Calculated properties

Zn₄SnGeO₈ in C2/m, no. 12, neutral Ge-on-Zn antisite (4-fold site), 28-atom cell | DD-RSH-CAM (remark: doubtful) | calculated widest gap near the Fermi level: 1.883 eV
Cd₄ZnS₄Se in Cm, no. 8, neutral Se-on-Cd antisite (site 3 of 4), 30-atom cell | r²SCAN | calculated widest gap near the Fermi level: 1.171 eV | calculated gap between filled and empty levels: 1.171 eV
LiLa₂FeO₆ in R3̄, no. 148 | evGW@r²SCAN (remark: not the ground state) | calculated widest gap near the Fermi level: 3.461 eV | calculated gap between filled and empty levels: 3.461 eV
Fr₂PtH₄ in I4/mmm, no. 139, neutral H vacancy, 28-atom cell | HSE06 | calculated widest gap near the Fermi level: 1.851 eV | calculated gap between filled and empty levels: 1.129 eV | net spin moment of the cell: 1 μB | largest spin moment on one atom: 0.126 μB
NbWMoCu in F-43m | PBE0 (remark: doubtful) | calculated widest gap near the Fermi level: 0.633 eV | calculated gap between filled and empty levels: 0.633 eV
Cd₄Zn₄S₅Te₃ in P3m1, no. 156 | PBE0 | calculated widest gap near the Fermi level: 1.275 eV | calculated gap between filled and empty levels: 1.275 eV
chalcopyrite AgAlS₂, Ru atom occupying an Ag lattice site, 1 in 10 | PBEsol | calculated widest gap near the Fermi level: 0.628 eV | calculated gap between filled and empty levels: 0.628 eV; vs experiment: undoped AgAlS2 (chalcopyrite, I-42d): band gap 3.13 eV
La2Sn2O7 in Fd-3m, Nb substituting for Sn, 1 in 8 | HSE06 | calculated widest gap near the Fermi level: 3.183 eV | calculated gap between filled and empty levels: 1.213 eV | net spin moment of the cell: 1 μB | largest spin moment on one atom: 0.577 μB; vs experiment: undoped La2Sn2O7 (cubic, Fd-3m): optical gap 3.93 eV (hydrothermal powder, 13 nm crystallites, from absorption edge, UV-vis diffuse reflectance)
SiBiTe₃, Sn atom occupying a Bi lattice site in a sheet, 16.7% Sn | HSE06 | calculated widest gap near the Fermi level: 0.969 eV | net spin moment of the cell: 1 μB | largest spin moment on one atom: 0.178 μB
LuScO2 in R-3m | LC-ωPBE+SOC (remark: doubtful) | calculated widest gap near the Fermi level: 3.724 eV | calculated gap between filled and empty levels: 3.724 eV
SrTaNO2 in P4mm, neutral Ta vacancy, 30-atom cell | PBEsol | calculated widest gap near the Fermi level: 1.085 eV; vs experiment: undoped SrTaNO2 (alloy, I4/mcm): band gap 2.2 eV
Mg₂GeO₄ in R3̄, no. 148, neutral Mg vacancy (site 1 of 2), 42-atom cell | LDA | calculated widest gap near the Fermi level: 3.011 eV | calculated gap between filled and empty levels: 0.000 eV; vs experiment: Mg2GeO4 (spinel, Fd-3m): optical gap 5.1 eV (film, spectroscopic ellipsometry)
Pb₂Sn₃HgS₆ in P1, no. 1, neutral S-on-Sn antisite (site 1 of 3), 36-atom cell | HSE06 | calculated widest gap near the Fermi level: 0.708 eV | calculated gap between filled and empty levels: 0.708 eV
HfCl2Br2 in P2/c | HSE06+D3(BJ) | calculated widest gap near the Fermi level: 4.441 eV | calculated gap between filled and empty levels: 4.441 eV
CaPtF6 in R-3, Sb substituting for Pt, 1 in 4 | HISS (remark: doubtful: it relaxed to a cell whose proportions differ from the given one's by over 8%) | calculated widest gap near the Fermi level: 3.242 eV | calculated gap between filled and empty levels: 1.861 eV | net spin moment of the cell: 1 μB | largest spin moment on one atom: 0.264 μB
Mo2SeTe3 in P1 | vdW-DF2 | calculated widest gap near the Fermi level: 0.737 eV | calculated gap between filled and empty levels: 0.737 eV
ilmenite CdSnO₃, S atom occupying an O lattice site, 1 in 24 | r²SCAN | calculated widest gap near the Fermi level: 1.374 eV | calculated gap between filled and empty levels: 1.374 eV; vs experiment: undoped CdSnO3 (ilmenite, R-3): band gap 3.07 eV
Ga₆AlP₃As₄ in Cm, no. 8, Ti atom occupying a Ga lattice site (site 3 of 6), 1 in 18 | HISS (remark: doubtful) | calculated widest gap near the Fermi level: 2.089 eV | calculated gap between filled and empty levels: 2.089 eV
ordered Cs₁.₅Li₁.₅As in R3̄m, no. 166, neutral Li vacancy, 32-atom cell | r²SCAN | calculated widest gap near the Fermi level: 0.874 eV | calculated gap between filled and empty levels: 0.304 eV
AlVO₄ in Pnc2, no. 30, N atom occupying an O lattice site (next to 2 Al and 1 V), 1 in 16 | DD-RSH-CAM | calculated widest gap near the Fermi level: 3.490 eV | calculated gap between filled and empty levels: 3.490 eV | net spin moment of the cell: 1 μB | largest spin moment on one atom: 0.753 μB
Mg₂Cd₃S₄Te in I4̄m2, no. 119 | DD-r²SCANH | calculated widest gap near the Fermi level: 2.416 eV | calculated gap between filled and empty levels: 2.416 eV
Ba₅Sb₄ in P2₁/c, no. 14, Pb atom occupying a Sb lattice site (7-fold site), 1 in 16 | r²SCAN | calculated widest gap near the Fermi level: 0.361 eV | calculated gap between filled and empty levels: 0.361 eV
RbEuAsS₃ in P2₁/c, no. 14 | PBEsol | calculated widest gap near the Fermi level: 0.238 eV | calculated gap between filled and empty levels: 0.238 eV; vs experiment: band gap 2.0 eV
CuAu-ordered CuInS2 in P-4m2, Ge substituting for S, 1 in 16 | HSE06 | calculated widest gap near the Fermi level: 0.571 eV | calculated gap between filled and empty levels: 0.571 eV; vs experiment: undoped CuInS2 (I-42d): band gap 1.5 eV (optical absorption and thermoreflectance)
Sr₃AsSb in Pmmn, no. 59, Te atom occupying an As lattice site, 1 in 6 | mTASK | calculated widest gap near the Fermi level: 1.385 eV | calculated gap between filled and empty levels: 0.000 eV
Ga₃Al₄As₂Sb₅ in P1, no. 1 | r²SCAN | calculated widest gap near the Fermi level: 0.896 eV | calculated gap between filled and empty levels: 0.896 eV
Ba2HgS3 in Pnma, neutral S vacancy (site 3 of 3), 48-atom cell | r²SCAN | calculated widest gap near the Fermi level: 1.596 eV | calculated gap between filled and empty levels: 1.596 eV
Lu2ScAlO6 in C2/m | r²SCAN | calculated widest gap near the Fermi level: 4.535 eV | calculated gap between filled and empty levels: 4.535 eV
ordered In₀.₅Ga₀.₅As in R3, no. 146, neutral As vacancy (site 1 of 4), 32-atom cell | HSE03 | calculated widest gap near the Fermi level: 0.436 eV | calculated gap between filled and empty levels: 0.000 eV; vs experiment: In0.5Ga0.5As (alloy): band gap 0.8 eV (polycrystal, 100 K, direct, n = 5e16 to 2.5e18 cm-3, photoconductivity)
Mg₂Cd₄S₃Se₃ in P2/m, no. 10, Te atom occupying a Se lattice site (next to 2 Cd and 4 Mg), 1 in 6 | r²SCAN | calculated widest gap near the Fermi level: 0.298 eV | calculated gap between filled and empty levels: 0.298 eV
Cu₂CrSe₄ in P4̄2m, no. 111, Ga atom occupying a Cr lattice site, 1 in 4 | HSE06 | calculated widest gap near the Fermi level: 0.739 eV | calculated gap between filled and empty levels: 0.000 eV
Mg3Cd2HgS6 in Cm, neutral S vacancy (site 3 of 6), 36-atom cell | DD-RSH-CAM | calculated widest gap near the Fermi level: 2.802 eV | calculated gap between filled and empty levels: 2.802 eV